trigonal SrMg2N2 (P-3m1, No. 164) was studied in DFT (r2SCAN), where its a-axis lattice constant equals 3.610 Å, its c-axis length equals 6.348 Å, its density equals 3.806 g/cc, its avg. NN distance rNN equals 2.276 Å, its shortest N nearest-neighbour distance equals 2.159 Å and its maximum first-shell bond length around nitrogen equals 2.216 Å. When it is measured, a = 3.622, c = 6.359 Å. Within DFT (r2SCAN), monoclinic BaBiBS4 (C2/m, No. 12) is found to have an a-axis lattice constant of 15.16 Å, a cell length b of 6.269 Å, a c-axis length of 7.679 Å, a density of 4.503 g/cc, an avg. NN distance rNN of 2.208 Å and a β (conventional cell) of 101.3 °. As measured, BaBiBS4 (C2/m) has a = 14.989, b = 6.246, c = 7.559 Å (single crystal, 293 K, single-crystal diffraction, on the paper's own axes).